DFT results

DFT-LDA gives TaW₃Se₈ in P-6m2 (+2% strain along [11-20], no Poisson relaxation) an average DOS within approximately ±0.4 eV of the Fermi level of 0.201 states/eV per atom.
mBEEF predicts that Cu₂SiP₂ in I-42d (remark: doubtful: it includes the strain energy of another functional's geometry) has a formation energy from the elements of -0.1 eV per atom.
mBEEF predicts that Sn4Pb2STe5 in P3m1 (+1.5% uniaxial strain along [11-20]) has an energy relative to the unstrained structure of -4.014 meV atom⁻¹ and a longitudinal stress in uniaxial tension (+) or compression (−) of 0.672 GPa.
HSE gives Cd₂TiO₄ in P4₃22 (at the lattice parameters of Zn₂TiO₄) a computed energy gap of 3.7 eV.
r²SCAN predicts that SrCaNI in R3m has a mean atomic volume of 25 A^3/atom.
TPSS gives Hf₂InO in P6₃/mmc (remark: doubtful: it includes the strain energy of another functional's geometry) a formation energy from the elements of -1.3 eV per atom.
HSE06+D3(BJ) gives TaTi₂Se₆ in C2/m an average DOS within approximately ±0.2 eV of the Fermi level of 0.286 states/eV per atom.
GGA-PBEsol gives PdNi₆Au₂In₃ in P3m1 an average DOS within approximately ±0.4 eV of the Fermi level of 0.884 states/eV per atom.
revTPSS predicts that ZrAuSn in P-6m2 has a computed energy gap of 0.0 eV.
HSE06+D3 gives C₇H₆N₄S₃ in P-1 a mean atomic volume of 12 A^3/atom. In experiments on it, the volume is 12.04 Å³/atom (100 K, diffraction).
HSE06+D3 predicts that CaAgTeCl in R-3m has a mean atomic volume of 26 A^3/atom.
r²SCAN+D3(BJ) predicts that C₅H₃BrN₂Te₂ in P1 (4 GPa) has a computed energy gap of 1.1 eV.
r²SCAN gives CrB-type molybdenum monoboride ((100) plane strained biaxially by +1%) an average DOS within approximately ±0.2 eV of the Fermi level of 0.436 states/eV per atom, a mean carrier speed at the Fermi energy of 5.914 10⁵ m/s, an energy relative to the unstrained structure of 3.979 meV atom⁻¹ and a mean in-plane stress σ∥ (positive = tensile) of 6.120 GPa.
r²SCAN gives In₂Al₅P₃As₄ in R3m (2 GPa) a cell parameter a of 4.001 Å, a c-axis length of 68.83 Å, a calculated density of 3.953 g/cm³, a mean nearest-neighbor separation of 2.426 Å, a shortest Al nearest-neighbour distance of 2.338 Å and a longest Al–X distance (X = first-shell neighbor) of 2.447 Å.
GAM predicts that orthorhombic tin monoselenide in Pnma (sheared by +3.6% between the [100] and [010] axes) has an E_onset (α = 10 μm⁻¹) of 1.451 eV, a reflectance at 589 nm of 49.16 %, a refractive index at a wavelength of 589 nm of 4.657, an imaginary part of the refractive index at 589 nm of 2.154, a refractive index at a wavelength of 193 nm of 0.878 and an imaginary part of the refractive index at 193 nm of 2.019. Experimentally, unstrained SnSe (orthorhombic distorted rock salt, Pnma) has a refractive index of 3.9 (300 K).
GGA-PBEsol predicts that Al₂TaN₃O in Immm has a formation energy from the elements of -0.5 eV per atom.
PBEsol+DMFT predicts that Ti₄CoNi₃ in Cm has a computed energy gap of 0.0 eV.
GGA-PBEsol gives InGa₃N₃Sb in Cm a mean atomic volume of 16 A^3/atom.
r²SCAN gives ε-Cu₃Sn in Pmmn (sheared by +3.6% between the [100] and [010] axes) a mean nearest-neighbor separation of 2.604 Å, a shortest Sn nearest-neighbour distance of 2.671 Å and a longest Sn–X distance (X = first-shell neighbor) of 2.767 Å.
BLYP predicts that MnRh₂Al₄ in P4/mmm has a net magnetic moment μ of 0.0 μB per atom.
PET-MAD-S 1.6 (machine-learned potential) predicts that RuGa in Immm has a K0 of 182 GPa.
MACE-MPA-0 (machine-learned potential) predicts that MgCd₄Zn₃S₈ in P3m1 has a GH of 19.39 GPa, a Young's modulus (Voigt–Reuss–Hill average) of 52.17 GPa, an elastic stiffness constant C11 of 82.43 GPa, an elastic stiffness constant C12 of 44.06 GPa, an elastic stiffness constant C13 of 37.13 GPa and an elastic stiffness constant C33 of 104.9 GPa.
v2-sregTM predicts that B19 MoRh in Pmma (uniaxial strain ε = +2.4% along [100]) has a computed energy gap of 0.0 eV. When unstrained MoRh (phase not stated) is measured, the band gap is 0 eV (a metal, no gap).
MACE-MPA-0 (machine-learned potential) gives Co₂NiAg₃ in P3m1 a formation energy from the elements of 0.3 eV per atom.